PtNi2Cu4 (No. 160)
functional: PET-OMat-S (machine-learned potential)
average volume per atom: 12 A^3/atom

face-centered cubic gold
functional: r²SCAN
average volume per atom: 18 A^3/atom
lab value: volume = 16.88 Å³/atom (293 K, diffraction)